Task: estimate the r²SCAN result for orthorhombic Cs3InSn4 [Pmn2_1, No. 31].
Answer: energy of formation -0.31 eV per atom

Q: What does HSE06 with spin-orbit coupling give for defect chalcopyrite cadmium gallium telluride [I-4, No. 82]?
A: The excess of the least direct gap over the band gap by HSE06 with spin-orbit coupling is 0.00 eV and the narrowing of HSE06's band gap by spin-orbit coupling is 0.32 eV.

Task: estimate the GGA-PBE result for orthorhombic In2VI4 [Pbam, No. 55].
Answer: computed band gap 0.50 eV

Q: What does HSEsol give for cubic Rb3SbSe3 [P2_13, No. 198]?
A: The net moment is 0.00 μB per atom.

Q: What does r²SCAN give for CsRbKP [P-3m1]?
A: The energy of formation is -0.32 eV per atom.

Task: estimate the r²SCAN result for orthorhombic ScNi [Cmcm, No. 63].
Answer: bulk modulus 101 GPa

Task: estimate the r²SCAN result for hexagonal Na2BeNF [P6_3/mmc, No. 194].
Answer: net moment 0.00 μB per atom

Task: estimate the r2SCANh result for cubic barium zinc tungstate [Fm-3m, No. 225].
Answer: computed least direct gap 4.40 eV, computed band gap with spin-orbit coupling 4.23 eV, density 7.72 g/cm³ and energy above competing phases -18 meV/atom

Q: What does GGA-PBE give for orthorhombic magnesium tin nitride?
A: The computed least direct gap is 1.07 eV.
When MgSnN2 (alloy, Fm-3m) is measured, the band gap is 2.3 eV.

Q: What does GGA-PBE give for orthorhombic palladium dioxide [Pbcn, No. 60]?
A: The volume is 10.8 Å³ per atom.

Q: What does r2SCAN+rVV10 give for cubic ordered TlBr0.5Cl0.5 [Fm-3m, No. 225]?
A: The density is 7.49 g/cm³, the energy above competing phases is 6 meV/atom and the cohesive energy is 2.95 eV/atom.

Q: What does r2SCAN+rVV10 give for Gd2S3 [I-42d]?
A: The net moment is 0.00 μB per atom.

Task: estimate the r²SCAN result for rhombohedral rubidium iodate [R3m, No. 160].
Answer: density 4.62 g/cm³, energy above competing phases -115 meV/atom and cohesive energy 3.11 eV/atom
Experimentally, it has a density of 4.471 g/cm³ (305 K).

Q: What does GGA-PBE give for tetragonal lithium arsenate [I-42m, No. 121]?
A: The energy of formation is -1.91 eV per atom.
Measurements on Li3AsO4 (Pmn21) find a formation enthalpy of -1702 kJ/mol (298 K, Barin's thermochemical tables).

Q: What does r2SCAN+D4 give for triclinic LuSc2Te2Br5 [P-1, No. 2] (remark: the crystal is unstable)?
A: The energy to give off solid Br is 1.32 eV per atom.

Q: What does r2SCAN+rVV10 give for orthorhombic LuAgOSe [Ibca, No. 73]?
A: The volume is 17.5 Å³ per atom.